{"compound": "ZnCdCaS3", "space_group": "No. 156", "system": "(0001) in-plane biaxial strain of -2%", "method": "PBE", "volume [Å³ per atom]": 25.0}
{"compound": "ordered Sr0.5Ca0.5ZrO3", "space_group": "No. 121", "system": "ε_[001] = -2%, uniaxial", "method": "PBEsol", "volume [Å³ per atom]": 13.2}
{"compound": "Ge2BiSb3Te8", "space_group": "No. 8", "method": "PBEsol", "volume [Å³ per atom]": 29.4}
{"compound": "AlNbO4", "space_group": "P-4m2", "method": "PBE", "volume [Å³ per atom]": 10.1}
{"compound": "CoPtFeMn", "space_group": "No. 47", "method": "SevenNet-l3i5 (machine-learned potential)", "volume [Å³ per atom]": 12.5}
{"compound": "AlInO3", "space_group": "No. 221", "method": "SevenNet-0 (machine-learned potential)", "volume [Å³ per atom]": 10.3}
{"compound": "VCoAsP", "space_group": "No. 156", "system": "at 1.5 gigapascals", "method": "PBEsol", "volume [Å³ per atom]": 13.1}
{"compound": "VNbTaN3", "space_group": "No. 156", "system": "ε_[1-100] = +1%, uniaxial", "method": "LDA", "volume [Å³ per atom]": 9.8}
{"compound": "Al3PAs2", "space_group": "No. 44", "method": "LDA", "volume [Å³ per atom]": 21.6}
{"compound": "BaEu2Zr2S7", "space_group": "I4/mmm", "method": "PBE+U", "volume [Å³ per atom]": 25.9}
{"compound": "MgCd5S3Te3", "space_group": "Pm", "system": "+1.2% biaxial strain in the (001) plane", "method": "PBE", "volume [Å³ per atom]": 30.4}
{"compound": "beta-Sn-type InSb", "system": "(001) in-plane biaxial strain of +1%", "method": "r2SCAN", "volume [Å³ per atom]": 27.9, "measured": "unstrained InSb (F-43m): volume 34.12 Å³/atom (diffraction)"}
{"compound": "Mo3TaS8", "space_group": "No. 187", "method": "r²SCAN+D3(BJ)", "volume [Å³ per atom]": 18.3}
{"compound": "antifluorite Na2S", "space_group": "No. 225", "method": "LDA", "volume [Å³ per atom]": 21.8, "measured": "volume 23.39 Å³/atom (diffraction)"}
{"compound": "NbRuBa2O6", "space_group": "No. 123", "method": "MACE-MPA-0 (machine-learned potential)", "volume [Å³ per atom]": 14.0}
{"compound": "Ta2NbP3", "space_group": "P-3m1", "method": "PET-OMat-S (machine-learned potential)", "volume [Å³ per atom]": 16.3}
{"compound": "CdI2-type PtSe2", "system": "ε_[0001] = -1%, uniaxial", "method": "LDA", "volume [Å³ per atom]": 19.0, "measured": "unstrained PtSe2 (P-3m1): volume 20.18 Å³/atom (diffraction)"}
{"compound": "Nb2CaO6", "space_group": "No. 225", "method": "r2SCAN", "volume [Å³ per atom]": 13.9, "measured": "Nb2CaO6 (Pbcn): volume 12.41 Å³/atom (diffraction)"}
{"compound": "AlCoNi", "space_group": "No. 216", "method": "PBE", "volume [Å³ per atom]": 13.8}
{"compound": "ordered Sn0.5Ge0.5", "space_group": "No. 186", "method": "WC", "volume [Å³ per atom]": 29.1}
{"compound": "CuInF4", "space_group": "C2/m", "system": "-1.6% biaxial strain in the (001) plane", "method": "LDA", "volume [Å³ per atom]": 12.8}
{"compound": "cristobalite-type BAsO4", "method": "MACE-MPA-0 (machine-learned potential)", "volume [Å³ per atom]": 12.3, "measured": "volume 11.26 Å³/atom (diffraction)"}
{"compound": "CrNbW2N4", "space_group": "No. 156", "system": "(0001) in-plane biaxial strain of -2%", "method": "r2SCAN", "volume [Å³ per atom]": 9.5}
{"compound": "hexagonal GaTe", "space_group": "No. 194", "method": "LDA", "volume [Å³ per atom]": 29.3, "measured": "GaTe (C2/m): volume 29.94 Å³/atom (diffraction)"}
{"compound": "ordered Ta0.5Nb0.5W", "space_group": "No. 10", "method": "PET-OMat-S (machine-learned potential)", "volume [Å³ per atom]": 17.1}
{"compound": "Ga2Se2Te", "space_group": "R-3m", "method": "rev-vdW-DF2", "volume [Å³ per atom]": 23.8, "measured": "Ga2Se2Te (I41md): volume 28.26 Å³/atom (diffraction)"}
{"compound": "ordered Ga0.5Al0.5As0.5Sb0.5", "space_group": "No. 160", "method": "PBEsol", "volume [Å³ per atom]": 26.2}
{"compound": "10H-ZnS", "system": "(10-10) in-plane biaxial strain of +0.8%", "method": "PBEsol", "volume [Å³ per atom]": 19.4, "measured": "unstrained ZnS (10-layer polytype, P63mc): volume 19.76 Å³/atom (diffraction)"}
{"compound": "rhombohedral RbGeI3", "system": "(10-10) in-plane biaxial strain of -1.5%", "method": "PBEsol", "volume [Å³ per atom]": 38.6, "measured": "unstrained RbGeI3 (Pm-3m): volume 43.07 Å³/atom (diffraction)"}
{"compound": "CuIn2", "space_group": "Amm2", "method": "PBE", "volume [Å³ per atom]": 23.1}
{"compound": "Mg2HgPAs", "space_group": "P3m1", "method": "PET-OMAD-S (machine-learned potential)", "volume [Å³ per atom]": 20.4}
{"compound": "Chevrel-phase LiMo6Se8", "space_group": "R-3", "system": "-3% biaxial strain in the (0001) plane", "method": "GFN1-xTB (tight binding)", "volume [Å³ per atom]": 19.8}